Simulation summary

At the G0W0 from r2SCAN level, LiSi3BO8 (P1) shows a computed difference between the direct and fundamental G0W0 band gaps without excitonic effects of 0.10 eV.
At the DFT-r2SCAN level, orthorhombic Cu$_2$GaGe (No. 59) shows a theoretical density of 7.42 g/cm³, an energy relative to the most stable decomposition products of 132 meV per atom, a cohesive energy per atom of 3.58 eV per atom and a DOS(E$_F$) of 0.27 per eV per atom.
At the r2SCAN+rVV10 level, monoclinic AlSe$_6$Zr$_2$ (No. 11) shows a computed energy gap of 0.66 eV.
At the DFT-r2SCAN level, orthorhombic GeOs$_2$Re$_2$Tc$_5$ (No. 38) shows a bulk modulus of 331 GPa.
At the r2SCAN+U level, hexagonal FeO$_{12}$Re$_3$ (No. 176) shows a theoretical density of 4.08 g/cm³ and an energy relative to the most stable decomposition products of 18 meV per atom.
According to r2SCAN+rVV10, ZrZnBi2 (Pmmn) has a formation energy per atom of -0.27 eV per atom.
At the DFT-r2SCAN level, the (11$\bar{1}$) face of monoclinic aluminum vanadate (AlVO$_4$) (No. 13) shows an E$_{vac}$ − E$_{VBM}$ of 7.60 eV.
At the DFT-r2SCAN level, orthorhombic MnNiSc$_6$ (No. 44) shows an energy relative to the most stable decomposition products of 29 meV per atom and a DOS(E$_F$) of 0.81 per eV per atom.
According to r2SCAN+rVV10, rhombohedral CoHfS$_3$ (No. 166) has a formation energy per atom of -1.23 eV per atom.
At the a photovoltaic cell's simulation (drift-diffusion, with HSE06's gap and AMSET on r2SCAN's bands) level, tetragonal ordered Cd$_{0.4}$Zn$_{0.6}$Se (No. 119) (light: lamp, lifetime: 1, gap: HSE06, bands: semilocal) shows a power conversion efficiency under lamp illumination of 30.7 %, an open-circuit voltage under lamp illumination of 0.88 V, a short-circuit current density J$_{sc}$ normalized to lamp irradiance of 442 mA/W and a J–V curve fill factor under lamp irradiation of 78 %.
According to r2SCAN+U, Ba6Ni3Sc2IrO18 (R-3m) has an energy gain ΔE of the spin-spiral (SS) state vs. the lowest collinear state of 4.1 meV per magnetic atom, a twist rate of the spin spiral of 210 ° per nm, a spin-spiral period of 17 Å and a canting angle from collinear alignment of the spin spiral's closest spins that rotate relative to each other of 60 °.
At the LDA against the same mixture relaxed again level, orthorhombic Ba$_3$S$_2$Te (No. 62) (compare: mixture) shows a LDA energy relative to the mixture of competing phases of 36 meV per atom.
According to r2SCAN+rVV10, monoclinic KNO$_6$W (No. 4) (no spin) has a theoretical density of 4.56 g/cm³ and a cohesive energy per atom of 5.06 eV per atom.
At the DFT-r2SCAN level, the (001) surface of Nd2V3O10 (I4/mmm) shows a surface formation energy of 0.04 J m⁻².
At the DFT-r2SCAN level, monoclinic CaCuNiTe$_3$ (No. 6) shows an average volume per atom of 27.2 Å³/atom.
At the DFT-r2SCAN level, rhombohedral CuFe$_2$Sb$_2$Ti$_2$ (No. 160) shows a shear modulus μ of 42 GPa and a Young modulus of 113 GPa.
According to r2SCAN+rVV10, monoclinic BiFO$_6$P$_2$ (No. 11) has a computed minimum direct band gap of 5.14 eV.
At the r2SCAN+U level, orthorhombic O$_6$TiW$_2$ (No. 31) shows a maximum local moment m$_{max}$ of 0.87 μ_B, a J$_s$ of 0.00 T and a magnetic energy difference ΔE = E$_{other}$ − E$_{FM}$ (lowest-energy other order) of -44 meV per magnetic atom.
At the DFT-r2SCAN level, triclinic GaN$_5$Y$_4$ (No. 1) shows an average volume per atom of 14.3 Å³/atom.
At the r2SCAN+U level, CoInO3 (P63mc) shows a maximum local moment m$_{max}$ of 1.78 μ_B, a J$_s$ of 0.00 T and a magnetic energy difference ΔE = E$_{other}$ − E$_{FM}$ (lowest-energy other order) of -11 meV per magnetic atom.
At the r2SCAN+U level, orthorhombic CuO$_2$Zn (No. 33) (remark: the magnetic order is undecided) shows a total magnetic moment per atom of 0.25 μ_B/atom.
According to DFT-r2SCAN, tetragonal CoMnPaSi$_2$ (No. 129) has a maximum local moment m$_{max}$ of 2.24 μ_B, a J$_s$ of 0.46 T, a magnitude of the spin polarization at the Fermi level of 21 % and a magnetic energy difference ΔE = E$_{other}$ − E$_{FM}$ (lowest-energy other order) of 78 meV per magnetic atom.
At the DFT-r2SCAN level, trigonal ordered CrSn$_{0.5}$Ge$_{0.5}$ (No. 164) shows a maximum local moment m$_{max}$ of 3.05 μ_B, a J$_s$ of 0.00 T and a magnitude of the spin polarization at the Fermi level of 0.00 %.
In the lab, MnCr2S4 (Fd-3m) shows a saturation moment per atom of 0.1757 μB (single crystal, 1.8 K, SQUID magnetometry). At the DFT-r2SCAN level, monoclinic manganese thiochromite (MnCr$_2$S$_4$) (No. 12) shows a total magnetic moment per atom of 0.00 μ_B/atom.